In₃GaTe₂Se₂ [R3m, No. 160] / rVV10 (remark: without LO-TO splitting) / highest Γ-point phonon frequency: 223 cm^-1
Pb4S2SeTe [Cm] / optB88-vdW (remark: doubtful: it relaxed to a cell whose proportions differ from the given one's by over 8%) / E_f: -0.50 eV/atom
LaLuInF₇ [Amm2, No. 38] / SevenNet-0 (machine-learned potential) (remark: without LO-TO splitting) / highest Γ-point phonon frequency: 482 cm^-1
Cd₂OSe [Fdd2, No. 43] / DFT-PBEsol (remark: doubtful: it relaxed to a cell whose proportions differ from the given one's by over 8%) / calculated bandgap: 0.00 eV
chromium disilicide [Fddd, No. 70] / DFT-PBEsol / E_f: -0.43 eV/atom; vs experiment: CrSi2 (P6222): formation enthalpy = -23.1 kcal/mol (298 K)
wurtzite beryllia [P6₃mc, No. 186], +2% uniaxial deformation along [11̄00] / evGW0@r2SCAN / calculated bandgap: 11.02 eV; vs experiment: unstrained BeO (P63mc): band gap = 10.6 eV
In₂Al₂PSb₃ [R3m, No. 160] / DFT-PBEsol / bulk modulus B0: 52 GPa
K₂Li₂SnTe₄ [Fmm2, No. 42] / DFT (LDA) (remark: doubtful) / average high-frequency dielectric constant: 6.590 / orientationally averaged refractive index in the long-wavelength limit: 2.567
Co2AlGe [P4/mmm], on the lattice of Co2AlSi / DFT-HSE06 / net spin moment: 0.37 μB/atom
aluminium niobate [P2/c, No. 13], +2% (100) biaxial strain, out-of-plane dimension fixed / DFT-r2SCAN / total (electronic + ionic) dielectric constant: 25.4; vs experiment: unstrained AlNbO4 (C2/m): static permittivity = 12 (ceramic, at microwave frequency)
LaLuV₂O₈ [I4̄m2, No. 119] / optB88-vdW / average electron effective mass: 1.15 m0
Hg₂Zn₃S₃Se₂ [R3m, No. 160] / DFT-r2SCAN / E_f: -0.61 eV/atom
NiInCu₂ [I4̄m2, No. 119] / MACE-MPA-0 (machine-learned potential) / bulk modulus B0: 124 GPa
HfPtCuIn [F4̄3m, No. 216] / DFT-HSE06 (remark: doubtful: it includes the strain energy of another functional's geometry) / E_f: -0.71 eV/atom
InAlSe₂ [C2/c, No. 15] / MACE-MPA-0 (machine-learned potential) / volume: 28.4 A^3/atom
Hf2Ti2O [P4/mmm] / MACE-MPA-0 (machine-learned potential) / E_f: -1.09 eV/atom
YHf₂N₃ [P3̄m1, No. 164] / DFT-r2SCAN / volume: 12.4 A^3/atom
NbCo3 [Fmmm] / DFT-PBEsol / volume: 11.7 A^3/atom
HfZr₂N₂ [Immm, No. 71] / PET-MAD-S 1.6 (machine-learned potential) / E_f: -1.63 eV/atom
Ga2S2Te [I41md], +3% uniaxial strain along [100] / DFT-PBEsol / lowest zone-centre optic mode frequency (negative when imaginary): 43.88 cm^-1 / average high-frequency dielectric constant: 6.731 / orientationally averaged refractive index in the long-wavelength limit: 2.595
CaCe₂ZrO₆ [R3̄, No. 148] / HISS (remark: doubtful) / calculated bandgap: 5.13 eV
InCu₃O₂ [R3̄m, No. 166], at p = 5 GPa / DFT-PBEsol / average DOS within approximately ±0.2 eV of the Fermi level: 0.113 states/eV per atom / ħω_p (directional average): 2.275 eV / ħω_p,ab: 2.548 eV / intraband plasma energy for polarisation parallel to the c axis: 1.595 eV / direction-averaged ρλ: 53.68 10⁻¹⁶ Ω m² / ρλ figure of merit for basal-plane transport: 43.91 10⁻¹⁶ Ω m²
Na2ClBr [P4/mmm] / DFT-PBEsol / volume: 24.0 A^3/atom
Ti₂HfNbC₄ [P4mm, No. 99] / DFT-r2SCAN / average DOS within approximately ±0.2 eV of the Fermi level: 0.225 states/eV per atom
ScHBrI [R3m, No. 160] / rVV10 / volume: 21.9 A^3/atom
TaMoAuPt [Pmmm, No. 47] / WC / average DOS within approximately ±0.2 eV of the Fermi level: 0.927 states/eV per atom / ⟨vF⟩: 3.373 10⁵ m/s
BaHgSbH [P4/nmm, No. 129] / DFT-PBEsol / c33: 51.05 GPa / c44: 24.45 GPa / ν_VRH: 0.272 / polycrystalline longitudinal sound velocity: 2.952 km s⁻¹ / aggregate shear-wave velocity VS: 1.653 km s⁻¹ / Debye temperature derived from elastic moduli: 190.8 K
ScPbIO6 [P312] / WC (remark: without LO-TO splitting) / highest Γ-point phonon frequency: 597 cm^-1
WNb₂Al₉ [Fmmm, No. 69] / WC / volume: 15.4 A^3/atom
YWN₃ [Pmc2₁, No. 26] / DFT-r2SCAN / E_f: -1.19 eV/atom
Sr2IrO3 [Immm], on the lattice of Ba2IrO3 / DFT-r2SCAN / average nearest-neighbor distance ⟨dNN⟩: 2.220 Å / mean distance between the strontium site and the 7 closest atoms: 2.776 Å
NiAs-type PtSn, biaxially strained by -0.8% in the (112̄0) plane / mBEEF / volume: 19.6 A^3/atom; vs experiment: unstrained PtSn (P63/mmc): volume = 19.81 Å³/atom (diffraction)